Crystal & Symmetry & Case & Theory & V/N [Å3/atom] & expt. \\
\hline
monoclinic Cu2 Hg1 Se1 Sn1 Te3 & #8 & - & MACE-MPA-0 (machine-learned potential) & 29.8 & - \\
orthorhombic Se1 Sn2 Te1 & #59 & - & r2SCAN & 30.3 & - \\
tetragonal Sn1 V1 & #139 & - & HSE03 & 18.8 & - \\
orthorhombic Al1 In2 N4 Sc1 & #65 & - & PET-MAD-S 1.6 (machine-learned potential) & 11.2 & - \\
InGa2B2P5 & R3m & - & r2SCAN & 17.7 & - \\
rhombohedral Ca1 N2 Zr1 & #166 & at a pressure of 4 GPa & SevenNet-0 (machine-learned potential) & 13.2 & - \\
orthorhombic TeO₂ (tellurium dioxide) & #43 & ε_biax = +3% in the (001) plane & r2SCAN & 16.5 & unstrained TeO2 (P41212): volume = 14.70 Å³/atom (diffraction) \\
tetragonal Ge1 Hf2 & #140 & - & optB88-vdW & 19.6 & - \\
monoclinic CdSnO₃ (cadmium metastannate) & #11 & -0.75% [010] uniaxial strain & WC & 15.4 & - \\
rhombohedral Pb3 Se2 Sn2 Te3 & #160 & -2.4% [11̄00] uniaxial strain & HSE06 & 31.2 & - \\
orthorhombic Sc1 Ta5 & #65 & - & PET-OMAD-S (machine-learned potential) & 18.1 & - \\
thortveitite (scandium disilicate) & #12 & - & LDA & 11.2 & volume = 11.47 Å³/atom (diffraction) \\
tetragonal K2 Ni1 O2 S2 Sr2 & #139 & - & r2SCAN+rVV10 & 19.5 & - \\
B2NP & I-42d & -2% uniaxial strain along [100] & vdW-DF-cx & 8.6 & - \\
3R-tantalum diselenide & #160 & at a pressure of 2 GPa & HSE06+D3(BJ) & 19.8 & TaSe2 (P63/mmc) at ambient pressure: volume = 21.58 Å³/atom (diffraction) \\
rhombohedral Ca1 O2 Sr1 & #166 & ε_biax = -3% in the (112̄0) plane & AM05 & 14.8 & - \\
rhombohedral Cl6 Rb1 Re1 & #148 & ε_biax = +0.5% in the (101̄0) plane & SevenNet-0 (machine-learned potential) & 30.4 & - \\
tetragonal La1 Rh1 Sc1 & #129 & - & HSE12 & 24.0 & - \\
Ba3BeN2O & P4/mmm & - & r2SCAN & 20.7 & - \\
orthorhombic Co1 Zn1 Zr1 & #63 & - & r2SCAN & 15.2 & - \\
Hf3GeO8 & I-42m & - & PBEsol & 10.7 & - \\
rhombohedral Cd1 Hg6 S7 & #160 & - & r2SCAN & 25.9 & - \\
Cu2ZnGeTe4 & I-42m & -0.75% uniaxial strain along [100] & r2SCAN & 27.1 & - \\
rhombohedral In1 La1 Pd2 & #166 & - & TM & 21.7 & In1 La1 Pd2 (P63/mmc): volume = 21.84 Å³/atom (293 K, diffraction) \\
rhombohedral Al1 O2 Pd1 & #166 & - & HSE06 & 10.3 & - \\
monoclinic Ge1 Hf1 N4 Pb2 & #8 & - & OFR2 & 16.1 & - \\
HgZnTe2 & P3m1 & - & PBEsol & 31.2 & - \\
trigonal C3 Nb3 Ta1 W2 & #156 & - & PBEsol & 13.2 & - \\
A15 V₃Pt & - & -1.5% [110] uniaxial strain & HISS & 13.4 & unstrained V3Pt (Pm-3n): volume = 13.95 Å³/atom (diffraction) \\
orthorhombic As1 Ga1 In4 Sb4 & #44 & at a pressure of 1.5 GPa & PBE0 & 31.4 & - \\
tetragonal Ge1 Si3 & #122 & -1.5% [100] uniaxial strain & LC-ωPBE & 19.9 & - \\
tetragonal Al1 Mo1 Pd6 & #123 & - & HSE06 & 14.7 & - \\